DFT results

NiAs-type TiS, [0001] axis strained uniaxially by +0.5%; GGA-PBE; V/N: 14.9 Å³ per atom; vs measured: unstrained TiS (P63/mmc): volume = 15.18 Å³/atom (diffraction)
hexagonal Ga<sub>2</sub>Rh<sub>3</sub>La (space group P6/mmm, #191), (0001) plane strained biaxially by -1%; MACE-MPA-0 (machine-learned potential); V/N: 17.7 Å³ per atom
rhombohedral NiTi<sub>3</sub>Na<sub>4</sub>O<sub>8</sub> (space group R-3m, #166); PBE+U; V/N: 10.8 Å³ per atom
tetragonal TaGaO<sub>4</sub> (space group I4<sub>1</sub>/amd, #141); GGA-PBEsol; V/N: 11.0 Å³ per atom
monoclinic ZnGeN<sub>2</sub> (space group P2<sub>1</sub>/c, #14); PET-MAD-S 1.6+D3(BJ) (machine-learned potential); V/N: 11.8 Å³ per atom; vs measured: ZnGeN2 (Pna21): volume = 11.40 Å³/atom (diffraction)
fluorite-type In<sub>2</sub>Au; GGA-PBE; V/N: 25.0 Å³ per atom; vs measured: volume = 22.91 Å³/atom (diffraction)
triclinic ReMnS<sub>4</sub> (space group P-1, #2), [001] axis strained uniaxially by -1.5%; PBE+D3(BJ); V/N: 16.7 Å³ per atom
tetragonal BZrN<sub>2</sub>Cl (space group I-4m2, #119); r²SCAN; V/N: 13.7 Å³ per atom
cubic MnSb (space group F-43m, #216); SevenNet-l3i5 (machine-learned potential); V/N: 29.7 Å³ per atom; vs measured: MnSb (P63/mmc): volume = 21.42 Å³/atom (diffraction)
monoclinic Hf<sub>2</sub>PbSiO<sub>8</sub> (space group P2, #3); GGA-PBEsol; V/N: 11.3 Å³ per atom
monoclinic Si<sub>6</sub>C<sub>5</sub>Ge (space group Cm, #8); PET-OMAD-S (machine-learned potential); V/N: 11.7 Å³ per atom
cubic SnFe<sub>3</sub> (space group Pm-3m, #221); PET-OMat-S (machine-learned potential); V/N: 13.7 Å³ per atom; vs measured: SnFe3 (P63/mmc): volume = 13.98 Å³/atom (diffraction)